## tetragonal YGa6InN8 [P-42m], cobalt dopant on a gallium site (site 1 of 3), 1 out of 12
GGA-PBE results
remark: doubtful
net spin magnetization integrated over the cell: 4 μ_B

## orthorhombic ZnHgCdTe3(010) surface [Imm2], 9.2 Å thick layer
GGA-PBE results
γ_surf: 0.2 J m-2

## trigonal GaInSeTe [P3m1], free-standing 2D crystal, 1-layer
DFT-LDA results
heat of formation: -0.3 eV/atom

## Ce2Ni5Cu5 [Amm2]
GGA-PBE results
remark: doubtful
near-Fermi-level density of states (DOS, window half-width ≈ 0.4 eV): 1.351 states/eV per atom
DOS spin polarization near E_F: 13.94 %

## orthorhombic nickel monosilicide (NiSi) [Pmmn], (001)-oriented surface, 18.7 Å thick layer
DFT-LDA results
near-Fermi-level density of states (DOS, window half-width ≈ 0.2 eV): 0.357 states/eV per atom

## cubic WMgSrBaO6 [F-43m]
PET-MAD-S 1.6 (machine-learned potential) results
bulk modulus B: 134 GPa

## orthorhombic ordered Cs0.5Rb0.5O(100) surface [Imm2], 10.5 Å thick layer
PBE+D3 results
calculated band gap: 0.9 eV

## hexagonal Ir6YLuB2C2 [P-6m2]
SevenNet-l3i5 (machine-learned potential) results
V/N: 13 Å³ per atom

## SrNi2Ge2 [I4/mmm], (100) surface, 4.2 Å film
GGA-PBE results
average nearest-neighbour interatomic distance: 2.456 Å
film thickness t from the outermost nuclear positions: 2.471 Å
shortest nearest-neighbor distance: 2.345 Å

## double perovskite TiLa2MgO6(010) surface, 5.6 Å thick layer
GGA-PBE results
ionization potential: 5.2 eV

## Fe2AlB2 [Cmmm]
rSCAN results
near-Fermi-level density of states (DOS, window half-width ≈ 0.4 eV): 0.223 states/eV per atom
DOS spin polarization near E_F: 10.13 %
maximum site-projected spin moment: 1.570 μ_B
lab value: ordered moment 1.22 μB (for Fe, 5 K, SQUID saturation magnetization per Fe atom)

## tetragonal Al4Sr [I4/mmm]
AM05 results
near-Fermi-level density of states (DOS, window half-width ≈ 0.4 eV): 0.303 states/eV per atom

## scheelite-type strontium tungsten oxide
HSE06@PBE results
calculated width of the largest electronic gap close to E_F: 6.360 eV
calculated energy of the lowest unoccupied state relative to the highest occupied state: 6.360 eV

## strontium (Sr), film, in (10-10) orientation,, approximately 7 Å thick, with Ca on the outermost Sr sites
RPBE results
E_vac − E_F: 2.5 eV

## monoclinic TiHfGe2Si2(100) surface [C2], 4.4 Å thick layer
GGA-PBEsol results
remark: doubtful
near-Fermi-level density of states (DOS, window half-width ≈ 0.2 eV): 0.674 states/eV per atom

## Mo4Se5S3 [Cm]
PBE+D3(BJ) results
calculated width of the largest electronic gap close to E_F: 0.732 eV
calculated energy of the lowest unoccupied state relative to the highest occupied state: 0.732 eV